Calculated properties

Compound & Space group & Case & Functional & Remark & Volume [Å³/atom] & observed \\
\hline
Hf1 Mg4 S8 Ti1 & P2221 & - & PBEsol & - & 20.5 & - \\
Mo3WS8 & Imm2 & - & GFN1-xTB (tight binding) & doubtful: it relaxed to a cell whose proportions differ from the given one's by over 8% & 17.6 & - \\
Ru & Im-3m & - & PBE & - & 14.2 & Ru (P63/mmc): volume = 13.57 Å³/atom (diffraction) \\
O4 Si1 Zr1 & Cmmm & - & rigid-ion Morse (force field) & - & 10.5 & O4 Si1 Zr1 (I41/amd): volume = 10.91 Å³/atom (diffraction) \\
rocksalt PbTe & - & - & PBEsol & - & 33.4 & volume = 33.60 Å³/atom (diffraction) \\
Cu3Al5 & Pm & +1% uniaxial strain along [100] & EAM (force field) & - & 15.1 & - \\
C1 Hf4 N3 & Cmmm & - & MACE-MPA-0 (machine-learned potential) & - & 11.8 & - \\
KLiBi2O6 & R32 & - & LDA & - & 13.6 & - \\
33R-SiC & - & - & r2SCAN & - & 10.3 & SiC (P3m1): volume = 10.33 Å³/atom (diffraction) \\
Au1 Pd1 & R-3m & ε_biax = -1% in the (10-10) plane & r2SCAN+rVV10 & - & 15.9 & - \\
C3 Mo2 W1 & P-6m2 & under 3 GPa pressure & PET-OMAD-S (machine-learned potential) & - & 10.1 & - \\
Al2 In4 N5 P1 & Cm & ε_biax = +1.2% in the (001) plane & PBEsol & - & 15.3 & - \\